Calculated properties

Crystal & Space group & System & Theory & Remark & Volume per atom [A^3/atom] & experiment \\
\hline
Mg$_{3}$Sn$_{2}$O$_{5}$ & #139 & - & SevenNet-l3i5 (machine-learned potential) & doubtful: it relaxed to a cell whose proportions differ from the given one's by over 8% & 15.6 & - \\
rock-salt AgBr & Fm-3m & -1% biaxial strain in the (111) plane & PW91 & - & 24.6 & unstrained AgBr (Fm-3m): volume 24.04 Å³/atom (diffraction) \\
ScLaCrGa$_{6}$ & #216 & - & PBE & - & 19.2 & - \\
InBAsSb & #160 & - & revPBE & - & 24.1 & - \\
cadmium metagermanate & #167 & under biaxial strain of +2% in the (0001) plane & r²SCAN & - & 10.7 & unstrained CdGeO3 (C2/c): volume 13.41 Å³/atom (diffraction) \\
RbLaS2 & R-3m & +1.6% uniaxial strain along [0001] & PBE+D3(BJ) & - & 30.4 & unstrained RbLaS2 (R-3m): volume 30.54 Å³/atom (293 K, diffraction) \\
ordered Hf$_{0.75}$Zr$_{0.25}$O$_{2}$ & #25 & - & PBEsol & - & 10.9 & - \\
CaSc2NbO6 & R32 & at 6 GPa & PBE & - & 12.1 & - \\